Calculated properties

PET-OMAD-S (machine-learned potential) predicts that CdPbSn2S3Se (Pm, no. 6) (constrained to the PbGeSn2S3Se lattice) (remark: without LO-TO splitting) has a highest zone-center phonon frequency of 234 cm⁻¹.
PET-MAD-S 1.6 (machine-learned potential) gives Sr4PBiO (I4mm) (remark: without LO-TO splitting) a highest zone-center phonon frequency of 327 cm⁻¹.
DFT-r2SCAN gives CaNiGeSi2 (I4mm) (remark: without LO-TO splitting) a highest zone-center phonon frequency of 351 cm⁻¹.
MACE-MPA-0 (machine-learned potential) gives HfSe2 (Pbca) (remark: without LO-TO splitting) a highest zone-center phonon frequency of 193 cm⁻¹.
DFT-PBEsol predicts that silver aluminum diselenide (AgAlSe2) (P3m1, no. 156) (uniaxial [1-100] strain of +1.5%) (remark: without LO-TO splitting) has a highest zone-center phonon frequency of 357 cm⁻¹.
DFT-r2SCAN predicts that Rb4H4TeSSe2 (Cm, no. 8) (constrained to the Cs4H4TeSSe2 lattice) (remark: without LO-TO splitting) has a highest zone-center phonon frequency of 2648 cm⁻¹.
B3LYP gives Mg3CdSTe3 (R3m, no. 160) (remark: without LO-TO splitting) a highest zone-center phonon frequency of 282 cm⁻¹.
PET-OMat-S (machine-learned potential) gives InAl4N5 (Imm2, no. 44) (remark: without LO-TO splitting) a highest zone-center phonon frequency of 758 cm⁻¹.
DFT-PBEsol predicts that WAl (P4/nmm, no. 129) (constrained to the WSi lattice) (remark: without LO-TO splitting) has a highest zone-center phonon frequency of 426 cm⁻¹.
DFT-PBEsol predicts that Al4PAs3 (R3m, no. 160) (ε_biax = -1% in the (0001) plane) (remark: without LO-TO splitting) has a highest zone-center phonon frequency of 436 cm⁻¹.
DFT-r2SCAN predicts that A15 V3Au (ε_biax = +1.6% in the (110) plane) (remark: without LO-TO splitting) has a highest zone-center phonon frequency of 238 cm⁻¹.
PET-MAD-S 1.6 (machine-learned potential) gives PtAg5 (P-62m, no. 189) (remark: without LO-TO splitting) a highest zone-center phonon frequency of 170 cm⁻¹.
DFT-PBEsol predicts that Pb3HgS3Te (Pmm2, no. 25) (remark: without LO-TO splitting) has a highest zone-center phonon frequency of 193 cm⁻¹.
DFT-r2SCAN gives ilmenite CdSnO3 (R-3) (-2.4% biaxial strain in the (10-10) plane) (remark: without LO-TO splitting) a highest zone-center phonon frequency of 642 cm⁻¹.
PBEsol+D3 gives CsSnCl2Br (Cm, no. 8) (remark: without LO-TO splitting) a highest zone-center phonon frequency of 125 cm⁻¹.
SevenNet-l3i5 (machine-learned potential) predicts that CuZn5 (R32, no. 155) (remark: doubtful: it relaxed to a cell whose proportions differ from the given one's by over 8%; without LO-TO splitting) has a highest zone-center phonon frequency of 174 cm⁻¹.
DFT-r2SCAN gives FrPtF6 (R-3m, no. 166) (ε_biax = +2% in the (0001) plane) (remark: without LO-TO splitting) a highest zone-center phonon frequency of 627 cm⁻¹.
BLYP predicts that Pb3ZnS3Te (R3m, no. 160) (remark: doubtful: it relaxed to a cell whose proportions differ from the given one's by over 8%; without LO-TO splitting) has a highest zone-center phonon frequency of 256 cm⁻¹.
DFT-r2SCAN predicts that ZrTi3S8 (R-3m, no. 166) (remark: without LO-TO splitting) has a highest zone-center phonon frequency of 373 cm⁻¹.
EAM (force field) gives WMoPtAl (F-43m, no. 216) (remark: without LO-TO splitting) a highest zone-center phonon frequency of 260 cm⁻¹.
DFT-PBEsol predicts that Cd3MgSeTe3 (Pmm2) (remark: without LO-TO splitting) has a highest zone-center phonon frequency of 255 cm⁻¹.
DFT-r2SCAN predicts that IrCu (Pm-3m, no. 221) (remark: without LO-TO splitting) has a highest zone-center phonon frequency of 249 cm⁻¹.
DFT-PBEsol predicts that Al3B2As5 (Imm2) (remark: without LO-TO splitting) has a highest zone-center phonon frequency of 602 cm⁻¹.
SG4 gives K2SnF6 (P-31m) (remark: without LO-TO splitting) a highest zone-center phonon frequency of 540 cm⁻¹.
r2SCAN+D3(BJ) gives silicon carbide (SiC) (Cmmm, no. 65) (remark: without LO-TO splitting) a highest zone-center phonon frequency of 1444 cm⁻¹. Experimentally, SiC (3-layer polytype, F-43m) has a highest zone-centre phonon of 795 cm⁻¹ (Raman).
PET-MAD-S 1.6 (machine-learned potential) predicts that In2AlGaN3P (Cm, no. 8) (remark: without LO-TO splitting) has a highest zone-center phonon frequency of 602 cm⁻¹.
DFT-PBEsol predicts that Ag3Sb11 (Cm) (remark: without LO-TO splitting) has a highest zone-center phonon frequency of 187 cm⁻¹.
PET-OMat-S (machine-learned potential) predicts that W3MoRu2 (Cmmm, no. 65) (remark: without LO-TO splitting) has a highest zone-center phonon frequency of 243 cm⁻¹.
SevenNet-l3i5 (machine-learned potential) gives Cd2Si2Bi3Sb (C2, no. 5) (remark: without LO-TO splitting) a highest zone-center phonon frequency of 280 cm⁻¹.
DFT-r2SCAN gives silver trifluoride (AgF3) (P6_322, no. 182) (remark: without LO-TO splitting) a highest zone-center phonon frequency of 514 cm⁻¹.
DFT-r2SCAN predicts that Ir5Ni (P4/mmm, no. 123) (remark: without LO-TO splitting) has a highest zone-center phonon frequency of 253 cm⁻¹.
HSEsol gives MAX-phase Ta2GaC (remark: without LO-TO splitting) a highest zone-center phonon frequency of 706 cm⁻¹.